Computed values

Calculations on trigonal Ga2AlPAs2 (P3m1, no. 156) (+0.75% (0001) biaxial strain) with PET-OMat-S (machine-learned potential) yield an elastic strain energy of 1.274 meV/atom and an avg. in-plane stress (+ = tension) of 1.161 GPa.

Calculations on Sn3Pb3Si2 (P3m1) with DFT-LDA yield an average volume per atom of 30.6 Å^3/atom.

With DFT-LDA, we obtain for tetragonal SrIrAl4Si2 (P4/mmm, no. 123) (lattice parameters set to CaIrAl4Si2 values) a density of electronic states g(E) within roughly 0.2 eV on either side of the Fermi level of 0.200 states/eV per atom.

Calculations on tetragonal Ca2LaNi (P4mm, no. 99) with r2SCAN+rVV10 yield a density of electronic states g(E) within roughly 0.2 eV on either side of the Fermi level of 0.889 states/eV per atom and an average v_F of 2.805 10⁵ m/s.

With GAM, we obtain for tetragonal Na2TlNbO4 (I-42m, no. 121) (-2% (001) biaxial strain) a static ε_r of 16.9.

Calculations on In4Al3P6As (Cm) with GGA-PBEsol yield a static ε_r of 12.6.

With PET-OMat-S (machine-learned potential), we obtain for orthorhombic Mn5Si (Cmmm, no. 65) an average volume per atom of 11.0 Å^3/atom.

With HISS, we obtain for monoclinic LaBi2Sb (C2/m, no. 12) a calculated energy band gap of 0.00 eV.

With DFT-LDA, we obtain for cubic BaOsO3 (Pm-3m, no. 221) a calculated energy band gap of 0.00 eV. In experiments on it, the band gap is 0 eV (a metal, no gap).

With DFT-LDA, we obtain for AgCo4Sn (F-43m) a net spin moment of 0.92 μ_B/atom.

Calculations on NbRhCu (I4mm) with revTPSS yield a density of electronic states g(E) within roughly 0.2 eV on either side of the Fermi level of 0.950 states/eV per atom and an average v_F of 2.145 10⁵ m/s.

Calculations on In2Al2N3As (Cmm2) (at 3 GPa) with PET-OMat-S (machine-learned potential) (remark: without LO-TO splitting) yield a maximum zone-center phonon frequency (no LO-TO splitting) of 613 cm-1.

With r²SCAN, we obtain for monoclinic Hf2TiS6 (C2/m, no. 12) (remark: doubtful: it includes the strain energy of another functional's geometry) a formation energy of -1.71 eV atom⁻¹.

With r2SCAN+SOC, we obtain for monoclinic V4CN3 (P2/m, no. 10) (lattice parameters set to Nb4CN3 values) a calculated energy band gap of 0.00 eV.

With GFN1-xTB (tight binding), we obtain for NiSi2 (Fm-3m) (+1.2% biaxial strain in the (111) plane) an elastic strain energy of 1.652 meV/atom and an avg. in-plane stress (+ = tension) of 1.353 GPa.

With WC, we obtain for tetragonal GePb3 (I-42d, no. 122) a density of electronic states g(E) within roughly 0.2 eV on either side of the Fermi level of 0.239 states/eV per atom.

With GGA-PBEsol, we obtain for tetragonal SrAuZnGa2 (I-4m2, no. 119) an average volume per atom of 20.3 Å^3/atom.

With r²SCAN, we obtain for cubic perovskite KTO (-1.5% (110) biaxial strain) an elastic strain energy of 8.225 meV/atom and an avg. in-plane stress (+ = tension) of -6.757 GPa.

With GGA-PBEsol, we obtain for rhombohedral Cd5S3SeTe (R3m, no. 160) a G_Hill of 15.49 GPa, a Young's modulus (Voigt–Reuss–Hill average) of 42.40 GPa, an elastic stiffness constant C11 of 75.68 GPa, an elastic stiffness constant C12 of 45.58 GPa, an elastic stiffness constant C13 of 38.50 GPa and an elastic stiffness constant C33 of 86.05 GPa.

Calculations on rhombohedral CoIr3Sb4Te4 (R3, no. 146) (-1.2% (0001) biaxial strain) with HSE yield a strain perpendicular to the (0001) plane of 0.732 %.

Calculations on rhombohedral Ca2MgGa3 (R-3m, no. 166) (lattice parameters set to Ca2MgAl3 values) with r²SCAN yield a ρ_0λ along c of 15.63 10⁻¹⁶ Ω m².

Calculations on trigonal RbInW2O8 (P-3m1, no. 164) with GW (G₀W₀@r2SCAN) yield a calculated lowest direct bandgap of 6.999 eV.

Calculations on rhombohedral bismuth ferrite (-2% (10-10) biaxial strain) with r²SCAN yield a net spin moment of 0.00 μ_B/atom. In the lab, BiFeO3 (perovskite) shows a saturation moment per atom of 0.01 μB (in a saturating field, 5 K, weak ferromagnetism of canted antiferromagnet, epitaxial film, SQUID magnetometry).

With GGA-PBEsol, we obtain for tetragonal Rb2AuH5 (I4mm, no. 107) (remark: without LO-TO splitting) a maximum zone-center phonon frequency (no LO-TO splitting) of 2035 cm-1.